DFT results

According to HSE06, cubic BeS4Zn3 (#215) has a calculated band gap of 4.02 eV.
At the HSE06 level, tetragonal CaGe4O12Y2 (#125) shows a calculated band gap of 5.28 eV.
At the HSE06 level, monoclinic Ca3Cr2O14Si4 (#15) shows a calculated band gap of 4.35 eV.
According to HSE06, orthorhombic Lu2Se4Sr (#62) has a calculated band gap of 2.19 eV.
According to HSE06, half-Heusler ScNiSb (F-43m) has a calculated band gap of 0.39 eV. When it is measured, the band gap is 0.38 eV (Arrhenius fit of resistivity).
According to HSE06, monoclinic AlAsGa2Te3 (#8) has a calculated band gap of 0.77 eV.
At the DD-r2SCANH with spin-orbit coupling level, cubic H6Mg2Ru (#225) shows a calculated band gap of 5.17 eV.
According to DD-r2SCANH with spin-orbit coupling, orthorhombic AlAs3Ba3 (#64) has a calculated band gap of 1.44 eV.
At the HSE06 level, rhombohedral Ga7Te10 (#155) shows a calculated band gap of 1.59 eV.
At the r²SCAN level, SrAg2Sn2 (I4/mmm) shows a calculated band gap of 0.00 eV.
According to HSE06, rhombohedral O3Sc2 (#167) has a calculated band gap of 6.04 eV. Measurements on O3Sc2 (Ia-3) find a band gap of 6.3 eV.
At the HSE06 level, K2GeF6 (P-3m1) shows a calculated band gap of 8.74 eV.
At the evGW0 level, cubic AsB shows a calculated band gap of 2.11 eV. Experimentally, it has a band gap of 1.83 eV (zincblende, single crystal, UV-Vis transmission).
According to r²SCAN, tetragonal O25PTa9 (#82) has a calculated band gap of 3.30 eV.
According to HSE06+D3, CuPt-ordered In0.5Ga0.5P (#160) has a calculated band gap of 1.68 eV. Measurements on it find a band gap of 1.85 eV (CuPt-ordered, 298 K, ordered alloy, smallest gap observed).
At the G0W0 with spin-orbit coupling level, cubic ordered Mg0.25Cd0.75S (#215) shows a calculated band gap of 3.05 eV.
According to HSE06, orthorhombic RbSb (#19) has a calculated band gap of 1.09 eV. When it is measured, the band gap is 0.88 eV.
According to r2SCANh, Ba3SnN (P63/mmc) has a calculated band gap of 0.00 eV.
At the an optimally tuned hybrid with spin-orbit coupling level, stannite-type CuInSe4Zn2 shows a calculated band gap of 1.73 eV.
At the HSE06 level, rhombohedral AsBi3Te6 (#160) shows a calculated band gap of 0.77 eV.
At the HSE06 level, Tl4PbSe3 (I4/mcm) (remark: without spin-orbit coupling) shows a calculated band gap of 0.07 eV. Experiment gives Tl4PbSe3 (tetragonal, P4/ncc) a band gap of 0.34 eV (single crystal, ellipsometry / UV-vis diffuse reflectance).
According to r2SCAN+rVV10, tetragonal Ba4SbSn (#141) has a calculated band gap of 0.00 eV.
According to HSE06, monoclinic AgO has a calculated band gap of 0.87 eV. In the lab, it shows a band gap of 1.1 eV (upper end of a quoted experimental range).
According to r2SCAN+rVV10, monoclinic GeTe5Y5 (#12) has a calculated band gap of 0.00 eV.
At the HSE06 level, monoclinic BMgNaO3 (#15) shows a calculated band gap of 5.77 eV.
According to HSE06, CdRh2O4 (Fd-3m) has a calculated band gap of 2.75 eV.
At the HSE06 level, monoclinic B4C (#8) shows a calculated band gap of 3.80 eV. As measured, B4C (rhombohedral, R-3m) has a band gap of 2.1 eV (298 K, listed as direct).
According to vdW-DF3-opt2, monoclinic AsInS4 (#10) has a calculated band gap of 0.00 eV.
According to r²SCAN, triclinic Na6O24ScSi6Ta3 (#1) has a calculated band gap of 4.36 eV.
According to r2SCANh, monoclinic ordered HgGeAs0.5P1.5 (#5) has a calculated band gap of 0.59 eV.
According to HSE06, cubic Ho2O3 (#206) (remark: 4f levels left out) has a calculated band gap of 5.57 eV. When it is measured, the band gap is 5.3 eV.
At the r2SCAN+rVV10 level, tetragonal Li3Pd4 (#139) shows a calculated band gap of 0.00 eV.